| Formula | Symmetry | Case | observed | Theory | Remark | Result |
|---|---|---|---|---|---|---|
| ScY<sub>2</sub>Si<sub>6</sub> | #191 | - | - | PET-OMAD-S (machine-learned potential) | - | ΔE<sub>f</sub> -0.56 eV per atom |
| SnHf<sub>3</sub>O<sub>8</sub> | #3 | - | SnHf3O8 (alloy, Pbcn): static permittivity = 13 (dielectric measurement) | DFT-PBEsol | - | static dielectric constant 20.0 |
| AuInSb<sub>2</sub> | #65 | - | - | DFT-r2SCAN | - | length of lattice vector a 5.979 angstrom; lattice parameter b 8.309 angstrom; lattice constant c 4.217 angstrom; mass density 8.803 g/cm3; ⟨d<sub>NN</sub>⟩ 2.824 angstrom |
| InRbSbH | #156 | lattice parameters set to RbGaSbH values | - | DFT-r2SCAN | without LO-TO splitting | highest-frequency Γ mode without LO–TO splitting 1502 cm^-1 |
| GaAlAsSb | Pmm2 | -0.8% biaxial strain in the (001) plane | - | rSCAN | - | volume 25.7 Å^3/atom |
| NaRhS2 | P-3m1 | +2% uniaxial strain along [11-20] | - | SevenNet-0 (machine-learned potential) | - | strain energy 1.620 meV per atom; axial stress under uniaxial loading (tensile positive) 1.435 GPa |
| TaRu<sub>4</sub>Ti<sub>3</sub> | #47 | - | - | DFT-r2SCAN | - | mass density 10.26 g/cm3; ⟨d<sub>NN</sub>⟩ 2.656 angstrom; length of lattice vector a 3.088 angstrom; lattice parameter b 4.375 angstrom; lattice constant c 8.732 angstrom; average of the 8 shortest interatomic distances from the Ta site 2.683 angstrom |
| HfRh4Zn2Al | P4/mmm | - | - | PET-MAD-S 1.6 (machine-learned potential) | - | elastic stiffness constant C<sub>44</sub> 103.8 GPa; polycrystalline Poisson's ratio ν (Hill average) 0.289; v<sub>L</sub> (polycrystal) 5.257 km s⁻¹; aggregate shear-wave velocity V<sub>S</sub> 2.863 km s⁻¹; θ<sub>D</sub> from elastic constants 392.0 K |
| TaW5Nb2 | I4/mmm | - | - | PET-OMat-S (machine-learned potential) | without LO-TO splitting | highest-frequency Γ mode without LO–TO splitting 260 cm^-1 |
| Rb3RhH6 | Fm-3m | -2.4% uniaxial strain along [110] | - | PBEsol+DMFT | - | theoretical electronic band gap 3.27 eV |
| Sn2TeSe5S | Cm | - | - | DFT (LDA) | - | theoretical electronic band gap 0.32 eV |
| SnIrSr<sub>2</sub>N<sub>2</sub> | #47 | - | - | MACE-MPA-0 (machine-learned potential) | - | volume 20.2 Å^3/atom |
| GaRhS | #31 | - | - | DFT-PBEsol | without LO-TO splitting | highest-frequency Γ mode without LO–TO splitting 409 cm^-1 |
| InAlSb2 | P-4m2 | -0.8% biaxial strain in the (001) plane | - | DFT-PBEsol | - | volume 31.6 Å^3/atom |
| Sn<sub>7</sub>Ge | #8 | pressure: 2 GPa | - | DFT-HSE06 | - | theoretical electronic band gap 0.00 eV |
| beta-V<sub>2</sub>O<sub>5</sub> | - | - | V2O5 (orthorhombic layered (Pmmn)): optical gap = 2.3 eV (single crystal, 300 K, transmission EELS) | HSE06+D3(BJ) | - | theoretical electronic band gap 2.90 eV |